First-principles data

Calculations on monoclinic SnGeC2 (space group Cm, No. 8) (+1% biaxial strain in the (001) plane, other dimensions held) with PET-MAD-S 1.6 (machine-learned potential) yield an energy relative to the unstrained cell of 3.583 meV/atom and a mean in-plane stress, positive in tension of 4.007 GPa.
With r2SCAN, we obtain for double perovskite Ba2ZnMoO6 a static dielectric constant of 38.3.
With rigid-ion Morse (force field), we obtain for Sr2ZrTiO6 (space group P4/mmm) (at 5 GPa) (remark: without LO-TO splitting) a highest zone-center phonon frequency of 1000 cm-1.
Calculations on Pd4GeSi3 (space group Pm) with PET-OMat-S (machine-learned potential) yield a lowest optical phonon at the zone centre (negative if imaginary) of 81.23 cm⁻¹.
With PBEsol, we obtain for orthorhombic SbVO4 (space group Cmmm, No. 65) (on the lattice of SbNbO4) a net magnetic moment of 0.20 μB/atom.
Measurements on AlSb (F-43m) find a smallest direct gap of 2.22 eV (300 K, optical). Calculations on AlSb (space group F-43m) with PBE+D3+SOC yield a calculated smallest direct gap of 1.296 eV.
Calculations on tetragonal Rb2K4Ni2O5 (space group P42/mnm, No. 136) with PBE+U yield a formation energy of -1.28 eV/atom.
Calculations on tetragonal BaIn4Si3 (space group P4/mmm, No. 123) with PBE yield a density of states within about 0.2 eV of the Fermi level of 0.468 states/eV per atom.
With CHGNet 0.3.0+D3(BJ) (machine-learned potential), we obtain for W3MoS2Se6 (space group P3m1) (+1.6% biaxial strain in the (0001) plane) an energy relative to the unstrained cell of 7.903 meV/atom and a mean in-plane stress, positive in tension of 3.634 GPa.
Calculations on a two-dimensional crystal of HfPtS2Te2 (+3% uniaxial strain in its plane, at right angles to a shortest lattice vector) with optB86b-vdW (remark: doubtful) yield a work function of 4.71 eV.
Calculations on cubic LaZn (space group Pm-3m, No. 221) (on the lattice of YZn) with PBE yield a density of states within about 0.2 eV of the Fermi level of 0.900 states/eV per atom and a mean Fermi velocity of 5.141 10⁵ m/s.
Calculations on tetragonal V2O5 (space group I4/mmm, No. 139) (on the lattice of Ta2O5) with optB88-vdW yield a density of states within about 0.2 eV of the Fermi level of 0.408 states/eV per atom and a largest spin moment on one atom of 0.143 μB.
With PBEsol, we obtain for VNbO4 (space group I-4m2) (spins alternating (110) planes) a calculated band gap of 0.00 eV.
Measurements on Nb6C5 (C2/m) find a volume of 12.00 Å³/atom (diffraction). Calculations on monoclinic Nb6C5 with PBEsol yield a volume of 11.9 Å³/atom.
With r2SCAN+rVV10, we obtain for Cu2TlSe2 (space group I4/mmm) a density of states within about 0.2 eV of the Fermi level of 0.449 states/eV per atom.
With r2SCAN, we obtain for monoclinic In3Ga2AlP6 (space group Cm, No. 8) a mean distance from the P site to its 4 nearest neighbours of 2.461 Å.
Calculations on tetragonal Fe3Ni2Co3Ga2 (space group P4mm, No. 99) with MACE-MPA-0 (machine-learned potential) yield a bulk modulus of 176 GPa.
With PBEsol, we obtain for trigonal NiAgCu2 (space group P-3m1, No. 164) (remark: without LO-TO splitting) a highest zone-center phonon frequency of 272 cm-1.
Calculations on a two-dimensional crystal of Sb2Se3 with MS2 yield a calculated smallest direct gap of 0.983 eV.
Calculations on rhombohedral Li3Al2 (space group R-3m, No. 166) (+3% biaxial strain in the (0001) plane) with PBEsol yield a density of states within about 0.2 eV of the Fermi level of 0.207 states/eV per atom, an energy relative to the unstrained cell of 10.96 meV/atom and a mean in-plane stress, positive in tension of 3.410 GPa.
Calculations on orthorhombic TaVO4 (space group Cmmm, No. 65) (+1.6% biaxial strain in the (001) plane) with r2SCAN yield a net magnetic moment of 0.33 μB/atom.
As measured, Ge (δ, cubic, Ia-3) has a density of 5846 kg/m³ (metastable, decompressed from high pressure). With r2SCAN, we obtain for Ge (space group Ia-3) (+3% biaxial strain in the (110) plane) a density of 5.458 g/cm³, a mean distance to the nearest neighbour of 2.448 Å, a shortest distance from Ge to its first shell of neighbours of 2.446 Å, a longest distance from Ge to its first shell of neighbours of 2.573 Å and a strain normal to the (110) plane of -1.347 %.
Calculations on tetragonal Nb2RuCu (space group P4/mmm, No. 123) with r2SCAN yield a volume of 15.4 Å³/atom.
Calculations on rhombohedral Co3AlB6O15 (space group R3, No. 146) with PBE+U yield a lattice constant a of 11.51 Å and a lattice constant c of 6.557 Å.
Measurements on ZrO2 (P42/nmc) find a Young's modulus of 200 GPa (tetragonal (Y-TZP), ceramic, yttria-stabilised). Measurements on ZrO2 (baddeleyite, P21/c) find a shear modulus of 97 GPa. With PBE, we obtain for tetragonal ZrO2 (space group P42/nmc, No. 137) a shear modulus (Hill average) of 48.13 GPa, a Young's modulus (Hill average) of 131.7 GPa, an elastic constant C11 of 339.8 GPa, an elastic constant C12 of 212.4 GPa and an elastic constant C13 of 51.70 GPa.
Calculations on Tl3Mg (space group P63/mmc) (-1.5% uniaxial strain along [11-20]) with r2SCAN yield a calculated band gap of 0.00 eV.
Calculations on tetragonal BaPdO2 (space group P4/mmm, No. 123) with PBE yield a volume of 16.8 Å³/atom.
In experiments on CaSi (Cmcm) at ambient pressure, the melting point is 1324 °C. With PBEsol, we obtain for CrB-type CaSi (at 8 GPa) a density of states within about 0.2 eV of the Fermi level of 0.455 states/eV per atom and a melting point of 1801 K.
With PBEsol, we obtain for cubic ScHg2SbO6 (space group Fm-3m, No. 225) (on the lattice of ScCd2SbO6) (remark: doubtful) a density of states within about 0.2 eV of the Fermi level of 0.193 states/eV per atom.
Experimentally, ZnSe (F-43m) has a formation enthalpy of -160 kJ/mol (298 K, thermochemical tables). With LDA, we obtain for wurtzite ZnSe a formation energy of -0.68 eV/atom.
Calculations on trigonal Co7Ge2Si2 (space group P3m1, No. 156) with PET-OMat-S (machine-learned potential) yield a volume of 11.9 Å³/atom.
With SevenNet-l3i5 (machine-learned potential), we obtain for L12 Ni3Pd a lowest optical phonon at the zone centre (negative if imaginary) of 110.3 cm⁻¹.